First-principles data

r2SCANh predicts that spinel CdAl2S4 (Fd-3m) has a calculated bandgap energy of 3.60 eV. When CdAl2S4 (I-4) is measured, the band gap is 3.82 eV (single crystal, 295 K, transmittance and reflectance).
HSE06 gives Li3 Mg1 O5 Ta1 (P-1, triclinic) a calculated bandgap energy of 5.84 eV.
HSE06 predicts that B1 F4 Na1 (I-4, tetragonal) has a calculated bandgap energy of 9.36 eV.
r2SCAN+rVV10 gives Br1 Cu1 Se1 Te1 (P21/c, monoclinic) a calculated bandgap energy of 0.61 eV.
PBE predicts that Cu2 Mo1 Se4 (I-42m, tetragonal) has a calculated bandgap energy of 0.92 eV.
r2SCAN+rVV10 gives Na2HgS2 (I4/mmm) a calculated bandgap energy of 1.92 eV.
HSE06 predicts that Na2 Ni1 O2 (I4/mmm, tetragonal) has a calculated bandgap energy of 3.43 eV.
r2SCAN predicts that NaEuOs4P4 (P4/mmm) has a calculated bandgap energy of 0.00 eV.
HSE06 predicts that post-aragonite BaCO3 has a calculated bandgap energy of 6.47 eV.
r2SCAN+rVV10 predicts that Br6 Hf1 K2 (I4/m, tetragonal) has a calculated bandgap energy of 3.67 eV.
r2SCAN+D4 predicts that claudetite II (As2O3) (P21/c, monoclinic) has a calculated bandgap energy of 3.47 eV. Measurements on it find a band gap of 4.0 eV (monoclinic).
r2SCAN+rVV10 predicts that Li2 N2 Zr1 (P-3m1, trigonal) has a calculated bandgap energy of 2.11 eV.
HSE06 predicts that Ba4Bi2O (I-42d) has a calculated bandgap energy of 0.34 eV.
GW (G₀W₀@r2SCAN) predicts that KHgO (I4/mmm) (start: r²SCAN) has a calculated bandgap energy of 2.76 eV.
vdW-DF3-opt2 gives Cs3AuSn2O3 (P-3m1) a calculated bandgap energy of 1.16 eV.
r2SCAN+rVV10 gives cubic BaZrO3 (Pm-3m) a calculated bandgap energy of 3.74 eV. In the lab, it shows a band gap of 4.8 eV (cubic perovskite, powder, UV-visible spectroscopy).